Simulation summary

Formula & Space group & Functional & Calculated bandgap energy [eV] & lab value \\
\hline
CNCl & Pmmn, No. 59 & HSE06 hybrid DFT & 7.3 & - \\
AsClF6 & P1 & rev-vdW-DF2 & 2.4 & - \\
HgPtF4 & I4/mcm, No. 140 & HSE06 hybrid DFT & 1.4 & - \\
chalcopyrite ZnSiP2 & - & HSE06 hybrid DFT & 2.0 & band gap = 2.07 eV (experimental pseudodirect gap quoted from Landolt-Börnstein) \\
LiCuMnS2 & P2/m, No. 10 & r2SCAN meta-GGA & 1.9 & - \\
LiAlPoTe & I212121, No. 24 & HSEsol & 2.6 & - \\
ilmenite NaBiO3 & R-3 & HSE06 hybrid DFT & 2.6 & band gap = 2.53 eV \\
SrGeTeO6 & P312, No. 149 & HSE06 hybrid DFT & 5.2 & - \\